Calculated properties

Calculations on tetragonal Li$_2$SrSiS$_4$ (#121) with PBEsol (remark: without LO-TO splitting) yield a top zone-centre optical mode of 510 cm⁻¹. Calculations on PbSnTe2 (R3m) with HISS (remark: without LO-TO splitting) yield a top zone-centre optical mode of 146 cm⁻¹. When Pb0.5Sn0.5Te (alloy, cubic rocksalt, Fm-3m) is measured, the highest zone-centre phonon is 41.13 cm⁻¹ (300 K, inelastic neutron scattering). Calculations on tetragonal KLi$_2$F$_3$ (#139) with PBEsol (remark: without LO-TO splitting) yield a top zone-centre optical mode of 481 cm⁻¹. With MACE-MPA-0+D3(BJ) (machine-learned potential), we obtain for monoclinic CaN$_2$Cl$_2$ (#12) ((001)-plane biaxial strain: +0.8%) (remark: without LO-TO splitting) a top zone-centre optical mode of 2393 cm⁻¹. With rVV10, we obtain for monoclinic ScInS$_3$ (#11) (+1.5% axial strain along [010] at fixed cross-section) (remark: without LO-TO splitting) a top zone-centre optical mode of 352 cm⁻¹. With r2SCAN, we obtain for ZnO (remark: without LO-TO splitting) a top zone-centre optical mode of 544 cm⁻¹. Experiment gives ZnO (P63mc) a highest zone-centre phonon of 551.7 cm⁻¹ (single crystal, 10 K, inelastic neutron scattering). Calculations on trigonal P$_2$O$_2$S (#164) with MACE-MPA-0 (machine-learned potential) (remark: doubtful: it relaxed to a cell whose proportions differ from the given one's by over 8%; without LO-TO splitting) yield a top zone-centre optical mode of 953 cm⁻¹. With PET-MAD-S 1.6 (machine-learned potential), we obtain for α-Hf (+1% equibiaxial strain in (10$\bar{1}$0), other strain components zero) (remark: without LO-TO splitting) a top zone-centre optical mode of 100 cm⁻¹. With LDA, we obtain for trigonal BS (#164) (same cell size and shape as BSe) (remark: without LO-TO splitting) a top zone-centre optical mode of 1036 cm⁻¹. In the lab, unstrained BS (rhombohedral, gamma-GaS type, R-3m) shows a highest zone-centre phonon of 1047 cm⁻¹ (powder, 300 K, Raman spectroscopy). Calculations on AgMgVSO3 (P1) with MACE-MPA-0 (machine-learned potential) (remark: without LO-TO splitting) yield a top zone-centre optical mode of 806 cm⁻¹. Calculations on Cd2AgInS4 (Cm) with PBEsol (remark: without LO-TO splitting) yield a top zone-centre optical mode of 317 cm⁻¹. Calculations on rhombohedral KYSe$_2$ (#160) with PBEsol (remark: without LO-TO splitting) yield a top zone-centre optical mode of 216 cm⁻¹.